First-principles data

## I₄MnRb₂ [I4/mmm], -1.5% biaxial strain in the (001) plane
PBEsol+DMFT results
largest paramagnetic-state d-shell local moment at long times: 4.853 μ_B
largest unscreened (instantaneous) d-shell local moment: 4.868 μ_B

## N₅Nb₃TaTi [P3m1]
PET-OMat-S (machine-learned potential) results
elastic stiffness constant C44: 178.9 GPa
Poisson's ratio ν_H in the Hill approximation: 0.228
polycrystalline P-wave velocity: 8.069 km/s
S-wave velocity of the polycrystalline material: 4.791 km/s
θ_D^el: 713.8 K

## 2H-tungsten disulfide [P6₃/mmc], -3% uniaxial strain along [1-100]
r2SCAN+D3(BJ) results
lowest zone-centre optic mode frequency (negative when imaginary): 25.54 cm⁻¹
κ_l,avg (300 K): 134.2 W/m-K
κ_ph(300 K) perpendicular to the c axis: 199.7 W/m-K
c-axis component of the lattice thermal conductivity tensor at 300 K: 3.206 W/m-K
orientation-averaged phonon thermal conductivity at 300 K for isotopically pure material: 180.1 W/m-K
observed: unstrained WS2 (P63/mmc): thermal conductivity 53 W/(m K) (bilayer), thermal conductivity 124 W/(m K) (in the basal plane, 295 K), thermal conductivity 1.7 W/(m K) (along c, 295 K)

## BiLa₂N [P4/nmm]
DFT (PBEsol) results
formation energy: -1.30 eV per atom

## AgBrCl [P2₁/m], +2% uniaxial strain along [010]
rVV10 results
average volume per atom: 26.4 Å³ per atom

## HfS₂Se₄TiZr [Cm]
DFT-LDA results
remark: doubtful: it includes the strain energy of another functional's geometry
HfZrTiS₆–HfZrTiSe₆ mixing energy (Cm endmembers as reference): -5.135 meV per atom

## magnesium aluminate spinel [Fd3̄m], -1.6% biaxial strain in the (111) plane
DFT (PBEsol) results
lowest zone-centre optic mode frequency (negative when imaginary): 247.0 cm⁻¹
κ_l,avg (300 K): 38.79 W/m-K
κ_ph(300 K) perpendicular to the c axis: 38.45 W/m-K
c-axis component of the lattice thermal conductivity tensor at 300 K: 39.47 W/m-K
orientation-averaged phonon thermal conductivity at 300 K for isotopically pure material: 39.28 W/m-K
observed: unstrained MgAl2O4 (spinel, Fd-3m): thermal conductivity 15.1 W/(m K) (ceramic), thermal conductivity 14.6 W/(m K) (300 K), thermal conductivity 0.15 W/(cm K), or 15 W/(m K) (single crystal, 298 K)

## Ta2WPtSe8 [P3m1]
optB88-vdW results
density of states within about 0.4 eV of the Fermi energy: 0.561 states/eV per atom

## AgPtSc₂ [P4/mmm]
hybrid DFT (HSE06) results
remark: doubtful: it includes the strain energy of another functional's geometry
formation energy: -0.86 eV per atom

## Bi₂La₂NiPt [P4̄m2]
HISS+SOC results
remark: doubtful: the gap is so narrow that the bands may be crossed or inverted
computed bandgap: 0.12 eV

## Co₇Cu [Fm3̄m]
r2SCAN+rVV10 results
degree of spin polarisation around E_F: -68.55 %
maximum atom-resolved spin moment: 1.925 μ_B

## Al₃AsBi₃In [Amm2], on the lattice of InAl3AsSb3
DFT (PBEsol) results
remark: without LO-TO splitting
top zone-centre optical mode: 342 cm⁻¹